First-principles data

Q: What does an estimate of Eu²⁺'s light (r²SCAN+U ΔSCF and a learned potential's force constants, scaled to measurement) give for MgSr2Br6 [P2_1/c]?
A: The estimated energy of Eu²⁺'s 5d-4f emission is 3.04 eV.